{"formula": "alpha-beryllia", "case": "under +1.12% shear between [0001] and [11-20]", "xc": "HSE06", "theoretical Eg^dir [eV]": 9.499, "experimental value": "unstrained BeO (wurtzite, P63mc): band gap 10.6 eV"}
{"formula": "cubic boron arsenide", "xc": "B3LYP", "theoretical Eg^dir [eV]": 4.710, "experimental value": "smallest direct gap 4.12 eV (zinc blende, 300 K, spectroscopic ellipsometry)"}
{"formula": "alpha-quartz silicon dioxide", "case": "(0001)-plane biaxial strain: -1%", "xc": "HSE06@PBE", "theoretical Eg^dir [eV]": 8.011, "experimental value": "unstrained SiO2 (P42/mnm): optical gap 8.75 eV (single crystal, 290 K, optical absorption threshold)"}
{"formula": "CdZn4S5", "sg": "I-4m2", "xc": "GGA-PBE", "theoretical Eg^dir [eV]": 1.689, "experimental value": "CdZn4S5 (alloy, F-43m): band gap 3.25 eV (film, 190 nm, optical absorption)"}
{"formula": "GeC5", "sg": "P3m1", "case": "in the unit cell of SiC5", "xc": "r²SCAN", "theoretical Eg^dir [eV]": 2.935}
{"formula": "NaNbO3", "sg": "R3m", "xc": "B3LYP", "theoretical Eg^dir [eV]": 5.127, "experimental value": "NaNbO3 (Pbcm): smallest direct gap 4.45 eV (295 K, spectroscopic ellipsometry)"}
{"formula": "MgCd3Zn3O7", "sg": "Cm", "case": "-0.8% strain applied along the [001] axis", "xc": "mBJ", "theoretical Eg^dir [eV]": 2.029}
{"formula": "Sb2STe2", "sg": "R3m", "case": "at 1.5 GPa", "xc": "GW (G0W0@PBE)", "remark": "doubtful: the step to a band edge, which was taken from another method's bands, may not hold here", "theoretical Eg^dir [eV]": 0.416}
{"formula": "GeSnS2", "sg": "P4mm", "xc": "LDA", "theoretical Eg^dir [eV]": 0.531}
{"formula": "Rb3NaLi4S4", "sg": "P-43m", "xc": "LDA", "theoretical Eg^dir [eV]": 2.300}
{"formula": "SnGeSi2O8", "sg": "Pm", "xc": "GGA-PBEsol", "theoretical Eg^dir [eV]": 2.280}
{"formula": "In4SeS3", "sg": "P1", "case": "(001)-plane biaxial strain: +0.75%", "xc": "LDA", "theoretical Eg^dir [eV]": 1.337}
{"formula": "SnSiC2", "sg": "P-4m2", "case": "(001)-plane biaxial strain: +1.6%", "xc": "GW (G0W0@PBE)", "theoretical Eg^dir [eV]": 2.527}
{"formula": "InGaS2", "case": "2D slab, in-plane strain: -0.5%, biaxial", "xc": "PBEsol+SOC", "theoretical Eg^dir [eV]": 2.242}
{"formula": "Al8Te4Se3S", "sg": "P3m1", "case": "(0001)-plane biaxial strain: -3.6%", "xc": "r²SCAN", "theoretical Eg^dir [eV]": 1.863}
{"formula": "cubic perovskite potassium trifluorozincate", "case": "-0.8% strain applied along the [001] axis", "xc": "HSE06", "theoretical Eg^dir [eV]": 7.403}